Simulation summary

[PBEsol] TaFeCoPb [F-43m] (remark: without LO-TO splitting): highest phonon wavenumber at q = 0 (without LO–TO splitting) = 202 cm^-1
[CHGNet 0.3.0 (machine-learned potential)] Mg2LaHgP3 [P6_3/mmc], +2.4% [11-20] uniaxial strain, lateral dimensions fixed (remark: without LO-TO splitting): highest phonon wavenumber at q = 0 (without LO–TO splitting) = 282 cm^-1
[PBEsol] YAuCu [I4mm] (remark: without LO-TO splitting): highest phonon wavenumber at q = 0 (without LO–TO splitting) = 192 cm^-1
[MACE-MPA-0 (machine-learned potential)] Sr3Al2O6 [I4/mmm] (remark: without LO-TO splitting): highest phonon wavenumber at q = 0 (without LO–TO splitting) = 706 cm^-1
[Stillinger-Weber (force field)] HgCdSe2 [Cm], at a pressure of 4 GPa (remark: without LO-TO splitting): highest phonon wavenumber at q = 0 (without LO–TO splitting) = 262 cm^-1
[PBEsol] Mg3ZnO4 [P4/mmm] (remark: without LO-TO splitting): highest phonon wavenumber at q = 0 (without LO–TO splitting) = 602 cm^-1
[optB88-vdW] HfTe2 [P6_3mc], ε_biax = +1% in the (0001) plane (remark: without LO-TO splitting): highest phonon wavenumber at q = 0 (without LO–TO splitting) = 173 cm^-1
[HSE06] ZrIrCoAl [F-43m] (remark: without LO-TO splitting): highest phonon wavenumber at q = 0 (without LO–TO splitting) = 280 cm^-1
[PET-OMat-S (machine-learned potential)] Ga3B3As4Sb2 [P3m1] (remark: without LO-TO splitting): highest phonon wavenumber at q = 0 (without LO–TO splitting) = 597 cm^-1
[PBEsol] YZr3N4 [Pm-3m] (remark: without LO-TO splitting): highest phonon wavenumber at q = 0 (without LO–TO splitting) = 556 cm^-1
[r2SCAN] KNa2POS3 [Cm], at 1.5 GPa (remark: without LO-TO splitting): highest phonon wavenumber at q = 0 (without LO–TO splitting) = 1026 cm^-1
[PET-OMat-S (machine-learned potential)] Mn7Pd [Im-3m] (remark: without LO-TO splitting): highest phonon wavenumber at q = 0 (without LO–TO splitting) = 265 cm^-1
[PET-OMat-S (machine-learned potential)] NiCu3In2 [P-3m1] (remark: without LO-TO splitting): highest phonon wavenumber at q = 0 (without LO–TO splitting) = 189 cm^-1
[HSE06+D3(BJ)] AsSeCl [P2_1/m] (remark: without LO-TO splitting): highest phonon wavenumber at q = 0 (without LO–TO splitting) = 288 cm^-1
[rigid-ion Morse (force field)] MgSnO3 [Cmcm] (remark: without LO-TO splitting): highest phonon wavenumber at q = 0 (without LO–TO splitting) = 747 cm^-1
[HSE06] ZnMoO4 [I4_1/a], at a pressure of 4 GPa (remark: without LO-TO splitting): highest phonon wavenumber at q = 0 (without LO–TO splitting) = 915 cm^-1 [experimental value: ZnMoO4 (P2/c) at ambient pressure: highest zone-centre phonon 878 cm⁻¹ (powder, FT-Raman)]